HfZr<sub>2</sub>SiO<sub>8</sub> [Pmm2] by AM05 -> theoretical smallest direct gap 1.650 eV
NbPtSe<sub>4</sub> [P2/m] by PBE+D3(BJ) -> mean distance from the Se site to its 3 nearest neighbours 2.574 Å
Ge2SbGaTe5 [P3m1], -0.5% biaxial strain in the (0001) plane by LDA -> density of states within about 0.2 eV of the Fermi level 0.283 states/eV per atom
Sr<sub>2</sub>TiSnO<sub>6</sub> [Pmm2] by PBEsol -> density 5.737 g/cm³, mean distance to the nearest neighbour 2.088 Å, lattice constant a 3.985 Å, lattice constant b 7.920 Å, lattice constant c 4.016 Å, mean distance from the Sr site to its 12 nearest neighbours 2.821 Å
Zr<sub>6</sub>AlSiC<sub>4</sub> [P-6m2] by PW91 -> density of states within about 0.4 eV of the Fermi level 0.288 states/eV per atom
BaPb<sub>3</sub>Al<sub>2</sub>Bi<sub>2</sub>O<sub>12</sub> [I4mm] by PW91 (remark: doubtful) -> density of states within about 0.4 eV of the Fermi level 0.092 states/eV per atom
SnMoO<sub>5</sub> [Pmn2<sub>1</sub>] by PBEsol -> hole mass (harmonic mean over directions) 2.915 m_e
TiMo<sub>2</sub> [I4/mmm] by r2SCAN -> volume 15.7 Å³ per atom
ZnCd<sub>3</sub>Se<sub>2</sub>Te<sub>2</sub> [P3m1] by SevenNet-0 (machine-learned potential) (remark: without LO-TO splitting) -> top optical phonon 177 cm⁻¹
PtNi3GeSi3 [Pm], +2.4% biaxial strain in the (001) plane by PBE -> volume 13.7 Å³ per atom
1T-HfSe2 [P-3m1], +0.8% uniaxial strain along [11-20] by GW (G0W0@PBE) -> theoretical smallest direct gap 2.071 eV [measured: unstrained HfSe2 (1T, P-3m1): smallest direct gap = 2.02 eV (reflectivity)]
Mn6GaBi [P-6m2], +1.6% uniaxial strain along [0001], other dimensions held by PBE -> mean distance to the nearest neighbour 2.548 Å, shortest distance from Mn to its first shell of neighbours 2.381 Å, longest distance from Mn to its first shell of neighbours 3.037 Å
vacancy-ordered double perovskite Cs<sub>2</sub>TeI<sub>6</sub> by PBEsol (remark: without LO-TO splitting) -> top optical phonon 162 cm⁻¹
SnC [P6<sub>3</sub>/mmc] by PBE+D3(BJ) -> volume 22.3 Å³ per atom
MgZnO<sub>2</sub> [P3m1], +0.75% uniaxial strain along [0001] by PET-OMat-S (machine-learned potential) -> volume 12.3 Å³ per atom
WS<sub>2</sub> [P6<sub>3</sub>/mmc], +1.2% biaxial strain in the (0001) plane by PBE -> hole mass (harmonic mean over directions) 0.581 m_e [measured: WS2 (single layer, P63/mmc): hole mass = 0.4 m_e (monolayer, film, 110 K, ARPES)]
YNbSi<sub>4</sub> [I4/mmm] by PBEsol -> volume 18.3 Å³ per atom
tetragonal LaC<sub>2</sub> [I4/mmm] by PET-OMat-S (machine-learned potential) -> volume 17.1 Å³ per atom [measured: volume = 16.95 Å³/atom (diffraction)]
Pb<sub>2</sub>SSe [R-3m] by rSCAN (remark: doubtful: it includes the strain energy of another functional's geometry) -> energy relative to the Amm2 structure -39.59 meV/atom
InGa<sub>2</sub>P<sub>3</sub> [R3] by vdW-DF-C09 -> theoretical smallest direct gap 0.828 eV
AlB2 [P6/mmm] by PBE -> bulk modulus 186 GPa [measured: bulk modulus = 170 GPa]
In6AlP4As3 [R3m] by LDA (remark: doubtful: the gap is so narrow that the bands may be inverted) -> mean electron mass 0.03 electron masses
AlIn [P4/mmm], +1.5% uniaxial strain along [001] by PBE -> volume 22.3 Å³ per atom
Ca<sub>2</sub>HfO<sub>4</sub> [Pbam] by SCAN -> mean electron mass 0.66 electron masses
PbSnSe<sub>2</sub> [R-3m] by LDA -> volume 26.3 Å³ per atom
β-tin Si [I4<sub>1</sub>/amd], -2.4% uniaxial strain along [110] by PET-OMAD-S (machine-learned potential) -> volume 14.9 Å³ per atom [measured: unstrained Si (Fd-3m): volume = 20.02 Å³/atom (diffraction)]
HfSiO<sub>4</sub> [F-43m], +2% biaxial strain in the (111) plane by PBE -> volume 23.7 Å³ per atom [measured: unstrained HfSiO4 (I41/amd): volume = 10.73 Å³/atom (diffraction)]
SnS, sheet, -1.5% biaxial strain in its plane by PET-OMat-S (machine-learned potential) (remark: without LO-TO splitting) -> top optical phonon 290 cm⁻¹
ZrTi<sub>2</sub>O<sub>6</sub> [C2] by PBEsol (remark: doubtful) -> density 2.474 g/cm³, lattice constant b 5.733 Å, lattice constant c 6.410 Å, β of the conventional cell 90.92 ° [measured: ZrTi2O6 (srilankite, Pbcn): density = 4.77 g/cm³]
Mg<sub>7</sub>ZnO<sub>8</sub> [P2/m] by PBE+D3(BJ) -> theoretical smallest direct gap 3.770 eV
MnCd2S3 [I-4m2] by PBEsol -> largest spin moment on one atom 3.825 μB
tetragonal PbTiO3 [P4mm], -1% biaxial strain in the (001) plane by PBE0 -> theoretical smallest direct gap 4.533 eV